DFT results

* CaPdO3 [P63mc]: SevenNet-0 (machine-learned potential) mean atomic volume 13.8 Å^3/atom
* CaZr2Pt2 [I4/mmm]: PET-OMat-S (machine-learned potential) bulk elastic modulus 103 GPa
* ZrAuAl2 [P4/mmm, No. 123]: DFT-PBEsol c13 88.08 GPa, c33 193.5 GPa, c44 78.03 GPa, directionally averaged bare plasma frequency 5.093 eV, unscreened plasma energy in the basal plane 4.903 eV, c-axis Drude plasma frequency 5.454 eV
* Cs2GeF2Cl4 [I4/mmm, No. 139]: DD-PBE0 theoretical bandgap energy 6.74 eV
* CaPb2F6 [Immm]: SevenNet-0 (machine-learned potential) formation energy from the elements -2.87 eV/atom
* HfZrCu [I4mm, No. 107]: MS2 (remark: doubtful: it includes the strain energy of another functional's geometry) formation energy from the elements -0.16 eV/atom
* SnSi5C4Ge2 [P3m1, No. 156]: DFT-PBEsol electronic DOS in a window of about ±0.4 eV centered on the Fermi energy 0.182 states/eV per atom, VRH shear modulus G 35.55 GPa, polycrystalline Young's modulus (Hill) 97.70 GPa, c11 198.4 GPa, c12 61.75 GPa, c13 97.45 GPa
* In2HfO5 [Cmcm]: PET-OMAD-S (machine-learned potential) (remark: without LO-TO splitting) ω_max(Γ) 742 cm⁻¹
* BaSrB2S5 [P1, No. 1]: DFT-PBEsol static dielectric constant κ 8.2
* CaMoO4 [P21/c, No. 14]: DFT (LDA) formation energy from the elements -2.48 eV/atom; vs measured: CaMoO4 (I41/a): formation enthalpy = -372.3 kcal/mol (298 K)
* La4Ga2SiGe5 [C2, No. 5]: SevenNet-0 (machine-learned potential) (remark: doubtful: it relaxed to a cell whose proportions differ from the given one's by over 8%) maximum zone-centre phonon frequency ω_max of the modelled cell 234.5 cm⁻¹, energy relative to the composition-weighted average of La2GaSi3 and La2GaGe3 in their Imm2 forms 9.055 meV/atom
* Mg2OS [Pmmn, No. 59]: SevenNet-0 (machine-learned potential) formation energy from the elements -1.97 eV/atom
* Fe4AsP [Imma, No. 74]: DFT-r2SCAN (remark: not the ground state; doubtful) maximum zone-centre phonon frequency ω_max of the modelled cell 333.6 cm⁻¹
* Zn2OS [I-42d, No. 122], biaxial ε∥ = -1.2%, (100) plane: DFT-PBEsol E(ε) − E(0) 1.668 meV/atom, mean in-plane stress (negative in compression) -1.202 GPa
* BaSn2S3 [I4/mmm, No. 139]: DFT (LDA) mean atomic volume 26.1 Å^3/atom; vs measured: BaSn2S3 (P21/m): volume = 26.70 Å³/atom (diffraction)
* YVN2 [R-3m, No. 166]: RPA@r²SCAN formation energy from the elements -1.33 eV/atom
* Ga4Te5Se [Cm, No. 8]: r²SCAN+D3(BJ) (remark: doubtful) directionally averaged hole effective mass (harmonic mean) 0.344 m₀
* HfScCu [I4mm, No. 107]: DFT-PBEsol electronic DOS in a window of about ±0.2 eV centered on the Fermi energy 1.339 states/eV per atom, average Fermi velocity 2.200 10⁵ m/s, VRH shear modulus G 42.49 GPa, polycrystalline Young's modulus (Hill) 111.1 GPa, c11 149.8 GPa, c12 56.13 GPa
* Pt4AuCuSn2 [Amm2]: DFT-PBEsol (remark: without LO-TO splitting) ω_max(Γ) 180 cm⁻¹
* Ru4RhAl [P-6m2, No. 187]: PET-MAD-S 1.6 (machine-learned potential) lowest zone-center optical phonon frequency (negative if imaginary) 72.19 cm⁻¹
* Y2FeZnO6 [R-3, No. 148], using the La2FeZnO6 cell parameters: MACE-MPA-0 (machine-learned potential) (remark: without LO-TO splitting) ω_max(Γ) 473 cm⁻¹
* Na2LiAgBe4Sb4 [C2/m, No. 12]: DFT-PBEsol conduction-band effective mass 0.38 m₀
* Hf3Sn [Pm-3m, No. 221]: PBEsol+SOC mean atomic volume 20.9 Å^3/atom
* LaSc2H3At6 [Cm, No. 8]: DFT (LDA) formation energy from the elements -1.17 eV/atom
* HfTiNi4 [F-43m, No. 216]: DFT-HSE06 formation energy from the elements -0.29 eV/atom
* Sc2SnSe2S2 [Cm]: DFT (LDA) formation energy from the elements -1.45 eV/atom
* AlGa3As2Sb2 [C2, No. 5]: DFT-r2SCAN (remark: doubtful) conduction-band effective mass 0.06 m₀
* InBAl6N8 [P3m1]: evGW0@r²SCAN theoretical bandgap energy 2.54 eV
* LiHf2N3 [P-3m1, No. 164]: DFT-PBEsol bulk elastic modulus 149 GPa
* Cu2MnSbS4 [I-42m, No. 121]: DFT-HSE06 electronic DOS in a window of about ±0.4 eV centered on the Fermi energy 0.097 states/eV per atom, spin polarization ratio near the Fermi energy -34.37 %, maximum spin magnetic moment on a single atom 4.388 μB
* Ge [P43212, No. 96], biaxial ε∥ = +1.5%, (001) plane: DFT (LDA) theoretical bandgap energy 0.27 eV
* Cs2TlVSe4 [I-42m, No. 121]: DFT-r2SCAN lowest zone-center optical phonon frequency (negative if imaginary) 30.08 cm⁻¹